Experimentally, HfS2 (P-3m1) has a refractive index of 2.49. With r2SCAN, of the electrons alone, at long wavelengths, we obtain for HfS2 (space group I41/amd, #141) a Δn of 0.191 and a RI of 2.919.
As measured, LiBO2 (P21/c) has a volume of 9.26 Å³/atom (diffraction). Calculations on gamma-LiBO2 with HSE06 yield a volume per atom of 7 Å³/atom.
Calculations on GeF3 (space group P-1, #2) with r2SCAN yield a net magnetization of 0.0 Bohr magnetons per atom.
With r2SCAN+rVV10, we obtain for LaTeCl (space group P4/nmm) a maximum eigenvalue of the hole effective-mass tensor of 1.32 m_e, a splitting between the top two valence bands at the VBM of 0.07 eV, a smallest splitting between the lowest and next conduction bands near the conduction band minimum of 0.96 eV, a smallest energy separation to the next band among states near the valence band maximum of 0.00 eV, an energy separation between the CBM and the opposite-spin conduction band edge of 0.00 eV and a depth of the highest opposite-spin valence state below the valence band maximum of 0.00 eV.
With r2SCAN, we obtain for Cs2YInF6 (space group Fm-3m, #225) a formation energy of -3.3 eV per atom.
Calculations on WAl4 (space group Cm) with r2SCAN yield a net magnetization of 0.0 Bohr magnetons per atom.
With r2SCAN+rVV10, we obtain for Cd2CSe2Br4 (space group P2/m, #10) a formation energy of -0.4 eV per atom.
Calculations on YCdSi (space group P-6m2, #187) (wavelength: 633, thickness: 10) with r2SCAN, from the optical spectrum yield a plasma frequency ωp of the free electrons of 4.16 eV.
With r2SCAN, we obtain for VNi3 (space group P63/mmc, #194) a site magnetic moment (max.) of 0.51 μ_B, a volume magnetization μ0M of 0.00 T, a Fermi-level spin polarization magnitude of 0.0 % and an E(lowest non-FM order) − E(FM) of -6.8 meV per magnetic atom.
Calculations on NiPdZn2 (space group I4/mmm, #139) with PBEsol yield a 300 K nanowire resistivity for a square cross section 8 nm on a side of 11.0 μΩ·cm.
With r2SCAN with spin-orbit coupling, we obtain for YAgPo2 (space group P3m1, #156) a single-axis share of the spin texture at the conduction band minimum in r²SCAN of 50 %, a CB-edge spin splitting Δc from r2SCAN of 59 meV, a VB-edge spin splitting Δv from r2SCAN of 1 meV, a linear-in-k spin-splitting parameter of the conduction band edge from r²SCAN of 1.90 eV Å and a VBM k-linear spin-splitting strength (r2SCAN+SOC) of 0.06 eV Å.
Calculations on CaPbSb2I4 (space group P3m1, #156) with HSE06 yield a calculated energy band gap of 1.0 eV.
Calculations on D022-TiGa3 (space group I4/mmm, #139) with phonons alone in r2SCAN, at 300 K yield an electron mean free path λ at 300 K (r2SCAN) of 12.7 nm.
With r2SCAN, we obtain for ordered Ba0.5Sr0.5Ga (space group Amm2, #38) a ρ_calc of 4.49 g/cm3, an E_compound − E_competing phases of 45 meV/atom, a cohesive energy of 2.83 eV per atom and a density of states at the Fermi level of 1.06 per eV per atom.
Calculations on RbZrSe2 (space group R-3m) with r2SCAN+rVV10 yield a net magnetization of 0.0 Bohr magnetons per atom.
With HSE06, we obtain for NaCdAs (space group Pnma) a calculated Eg^dir of 0.29 eV.